Computed values

Within DFT (PBEsol), V2Ta2Mo3 (C2/m) is found to have a V/N of 15 A^3/atom.
Experimentally, MoTe2 (P63/mmc) has a volume of 24.96 Å³/atom (diffraction). 2H-MoTe2 (P63/mmc) was studied in r2SCAN+rVV10, where its V/N equals 26 A^3/atom.
Pb5S2SeTe2 (I4mm) (+2.4% biaxial strain in the (110) plane) was studied in r2SCAN meta-GGA, where its V/N equals 33 A^3/atom.
Within SevenNet-0 (machine-learned potential), K2AlF6 (P-3m1, trigonal) (at 15 GPa) is found to have a V/N of 11 A^3/atom.
Experiment gives TaN (P-62m) a volume of 11.34 Å³/atom (diffraction). Within r2SCAN meta-GGA, ε-tantalum nitride (P-62m, hexagonal) is found to have a V/N of 11 A^3/atom.
Within DFT (PBEsol), Ag3Zn (Pm-3m, cubic) is found to have a V/N of 16 A^3/atom.
SrAgZn (P-62m, hexagonal) was studied in HSE12s, where its V/N equals 26 A^3/atom.
Within PET-OMAD-S (machine-learned potential), VTa8 (I4/mmm, tetragonal) is found to have a V/N of 17 A^3/atom.
In2C3P6 (Cmmm, orthorhombic) was studied in MS0, where its V/N equals 21 A^3/atom.
La8As4Sb3P (I4/mmm, tetragonal) (+3% uniaxial strain along [001]) was studied in SOGGA, where its V/N equals 31 A^3/atom.
Within MEAM (force field), Fe3Pd5 (P4/mmm, tetragonal) (-0.8% uniaxial strain along [100]) is found to have a V/N of 14 A^3/atom.
Mg3LiHg2 (P4/mmm, tetragonal) was studied in PET-OMat-S (machine-learned potential), where its V/N equals 21 A^3/atom.
In3BP3As (Amm2, orthorhombic) was studied in PET-OMat-S (machine-learned potential), where its V/N equals 23 A^3/atom.
Experiment gives unstrained GaN (P63mc) a volume of 11.52 Å³/atom (diffraction). rock salt gallium nitride (Fm-3m, cubic) (+1.5% biaxial strain in the (110) plane) was studied in PET-OMat-S (machine-learned potential), where its V/N equals 10 A^3/atom.
Au2GaPb2 (Cmc21) (-0.75% uniaxial strain along [100]) was studied in DFT (PBEsol), where its V/N equals 25 A^3/atom.
Within DFT (PBEsol), Al3NiRu (P3m1) is found to have a V/N of 14 A^3/atom.
Within DFT (PBEsol), PdTe5 (C2/m, monoclinic) (-1% biaxial strain in the (001) plane) (remark: doubtful: it relaxed to a cell whose proportions differ from the given one's by over 8%) is found to have a V/N of 27 A^3/atom.
Pd3Ag2Sn (Cmmm, orthorhombic) was studied in PET-OMat-S (machine-learned potential), where its V/N equals 17 A^3/atom.
Li2CuCl3 (I4/mmm) was studied in HSE06 hybrid DFT, where its V/N equals 17 A^3/atom.
Experimentally, unstrained V (Im-3m) has a volume of 13.85 Å³/atom (diffraction). body-centered cubic vanadium (+1% biaxial strain in the (111) plane) was studied in DFT-LDA, where its V/N equals 13 A^3/atom.
CoNiGe2Si2 (R3m, rhombohedral) (at 7.5 GPa) was studied in DFT (PBEsol), where its V/N equals 13 A^3/atom.
Within rev-vdW-DF2, Ge2Te3 (P-31m) (+1.5% uniaxial strain along [0001]) is found to have a V/N of 30 A^3/atom.
Ba4ZnO5 (I4, tetragonal) was studied in HSE06 hybrid DFT, where its V/N equals 19 A^3/atom.
Within r2SCAN meta-GGA, In4AlN3P2 (Cm) is found to have a V/N of 18 A^3/atom.